DFT results

At the r2SCAN level, Zn2P3Cl (C2/c) shows an energy separation ΔE to the next valence band of 0.39 eV. At the r2SCAN level, La2YPd4Sn3 (P-4m2) shows a g(EF) of 0.73 per eV per atom. At the r2SCAN level, SrAg3Ge (P4/nmm) shows a magnitude of CQ(Ge) of 21.7 MHz and a highest NQR transition frequency for Ge of 3.62 MHz. At the r²SCAN+rVV10 shifted to the HSE06 gap level, K2Ca2BiSb (P4mm) shows a calculated E_onset − Eg of 0.16 eV, a direct absorption onset at α = 10 μm⁻¹ of 2.40 eV, an α_dir(589 nm) of 2.4 per μm and an ideal PCE at 0.5 μm absorber thickness (direct transitions only) of 20.6 %. At the r2SCAN level, Zn2In3Ga9 (Immm) shows a density of 6.74 g cm⁻³. According to r2SCAN, α-MnAs has a K0 of 70 GPa. In experiments on it, the bulk modulus is 28.8 GPa (single crystal, Reuss value from compliances measured by Dörfler and Bärner). According to r2SCAN, CaZr4S8 (C2/m) has an elastic constant C11 of 123 GPa, an elastic constant C12 of 35.5 GPa, an elastic constant C13 of 18.9 GPa, an elastic constant C22 of 121 GPa, an elastic constant C23 of 18.9 GPa and an elastic constant C33 of 53.3 GPa. According to r²SCAN+U, Sr3TiMo2O9 (C2) has a modulus of rigidity of 94.8 GPa, a Young's modulus (Y) of 242 GPa, a Poisson ratio (ν) of 0.28, a density of 5.67 g cm⁻³, a hydrostatic bulk modulus of 180 GPa and an elastic anisotropy (universal index) of 0.27. At the r2SCAN level, Ca2Zn2In (C2/m) shows a plasma energy of 3.72 eV, a r.m.s. Fermi speed of 4.83 ×10⁵ m/s, a ρ·λ of 18.6 ×10⁻¹⁶ Ω m², a minimum plasma frequency of 2.95 eV, a largest principal plasma frequency of 4.59 eV and a ρλ product along the best axis of 12.3 ×10⁻¹⁶ Ω m². At the r²SCAN+U level, Ra2Cu2CmNbO8 (P4/mmm) shows a zz component of the Ra electric-field-gradient tensor in its principal axis system of 6.91 ×10²¹ V/m², a Ra-site field-gradient asymmetry parameter of 0.00, a zz component of the Cu electric-field-gradient tensor in its principal axis system of -10.9 ×10²¹ V/m², a Cu-site field-gradient asymmetry parameter of 0.01, a magnitude of CQ(Cu) of 57.8 MHz and a highest NQR transition frequency for Cu of 28.9 MHz. At the r2SCAN level, Sc6ZnGa3 (P2_1/m) shows a V/N of 19.7 Å³/atom. At the HSE06 level, RbIO4 (I41/a) shows a calculated Eg^dir of 4.58 eV, a bandgap calculated with spin–orbit coupling (SOC) of 4.57 eV and a calculated min. direct gap (incl. SOC) of 4.58 eV.